Calculated properties

With GGA-PBE, we obtain for the (0001) 4H hexagonal metallic silver surface (4.7 Å thick) a work function of 4.54 eV. Experimentally, Ag (Fm-3m) has a work function of 4.64 eV.
Calculations on a (001) film of LiAg (around 9 angstroms thick, outermost silver swapped out for palladium) with GGA-PBE yield a work function of 3.53 eV.
With WC, we obtain for the (001) face of NiS2 (nickel disulphide) [Pnma, no. 62] (8.3 Å thick) a work function of 4.98 eV.
With MS2, we obtain for a sheet of TaS2 (tantalum disulphide) [R-3m, no. 166] (4 layers thick) a work function of 5.20 eV. Experimentally, TaS2 (P63/mmc) has a work function of 5.6 eV.
With GGA-PBEsol, we obtain for the (001) PtPdTe4 surface [P2_1/c, no. 14] (9.8 Å thick) a work function of 4.57 eV.
With revPBE, we obtain for the (001) surface of InTe [Fm-3m] (12.6 Å film) a work function of 4.31 eV.
Calculations on the (100) rutile-type iridium(IV) oxide surface (6.8 Å thick) with GGA-PBE yield a work function of 6.31 eV.
With GGA-PBE, we obtain for the (110) Fe2CoPd surface [P4/mmm, no. 123] (3.8 Å thick) a work function of 4.35 eV.
With GGA-PBE, we obtain for the (0001) face of Lu (lutecium) [P6_3/mmc, no. 194] (21.9 Å thick) a work function of 3.36 eV. In the lab, Lu (P63/mmc) shows a work function of 3.3 eV (experimental value quoted from Michaelson's 1977 compilation).
With GGA-PBEsol, we obtain for the (100) Sc3In2N5 surface [C2/m, no. 12] (4.6 Å thick) a work function of 5.05 eV.
Calculations on the (11-20) Ti2CN surface [R-3m, no. 166] (6.0 Å thick) with WC yield a work function of 3.42 eV.
With GGA-PBEsol, we obtain for a (110) film of Au5Ag (about 8 Å thick ({210} on the underlying cubic axes), with Pd for the outermost Au) a work function of 4.89 eV.
With PW91, we obtain for the (101) surface of HfTaO4 [P4/mmm] (5.8 Å film) a work function of 3.02 eV.
Calculations on the (11-20) Ag2CuAl surface [P3m1, no. 156] (4.2 Å thick) with GGA-PBE yield a work function of 4.48 eV.
Calculations on the (110) MoSi2-type Hf2Cu surface (6.6 Å thick) with DFT-LDA yield a work function of 4.18 eV.
With GGA-PBEsol, we obtain for the (010) Ru2NiAl3 surface [Cmmm, no. 65] (6.2 Å thick) a work function of 4.87 eV.
With PW91, we obtain for a sheet of GeBi2Te4 [R3m, no. 160] (2 layers thick) (remark: doubtful) a work function of 5.36 eV.
Calculations on the (110) CoNiB surface [Fmmm, no. 69] (3.6 Å thick) with GGA-PBEsol yield a work function of 4.74 eV.
With GGA-PBE, we obtain for the (010) face of ZrGe (zirconium monogermanide) [Pnma, no. 62] (5.9 Å thick) a work function of 3.69 eV.
Calculations on the (010) surface of ZrTiNbN3 [Imm2] (4.4 Å film) with GGA-PBEsol yield a work function of 2.41 eV.
With vdW-DF2, we obtain for the (100) Cu2Sb-type manganese aluminum germanide surface [P4/nmm, no. 129] (9.7 Å thick) a work function of 4.49 eV.
Calculations on the (010) Fe2Co surface [Fmmm, no. 69] (9.9 Å thick) with GGA-PBEsol yield a work function of 5.02 eV.
Calculations on the (0001) Nb3S4 surface [P6_3/m, no. 176] (6.7 Å thick) with r2SCAN+SOC yield a work function of 4.47 eV.
With vdW-DF-cx, we obtain for the (100) ZrGa3 surface [I4/mmm, no. 139] (3.9 Å thick) a work function of 4.05 eV.
With GGA-PBEsol, we obtain for the (001) surface of MoFe2B4 [Immm] (12.5 Å film) a work function of 4.70 eV.
With GGA-PBE, we obtain for the (001) MnFeO2 surface [I4_1/amd, no. 141] (4.5 Å thick) a work function of 3.49 eV.
Calculations on the (11-20) face of BaSi2 (barium silicide) [P6/mmm, no. 191] (10.2 Å thick) with DFT-LDA yield a work function of 3.32 eV.
With r2SCAN meta-GGA, we obtain for the Se(As) defect in a sheet of In2AsBi (Se doping level: 11.1%) (remark: doubtful) a work function of 4.26 eV.
Calculations on a sheet of PdNb2Se5S with GGA-PBE (remark: doubtful) yield a work function of 5.20 eV.
With GGA-PBE, we obtain for the (010) surface of InSe [Pnnm] (16.7 Å film) a work function of 4.40 eV. In experiments on InSe (R3m), the work function is 4.5 eV ((001) face, XPS secondary-electron cutoff).
Calculations on the (001) face of MoO2 (molybdenum(IV) oxide) [Fd-3m, no. 227] (6.1 Å thick) with GGA-PBEsol yield a work function of 5.00 eV. As measured, MoO2 (P21/c) has a work function of 5.9 eV (photoemission spectroscopy).
With GGA-PBEsol, we obtain for the (100) Ba2TiMnSb4 surface [I-4m2, no. 119] (11.1 Å thick) (remark: doubtful) a work function of 3.41 eV.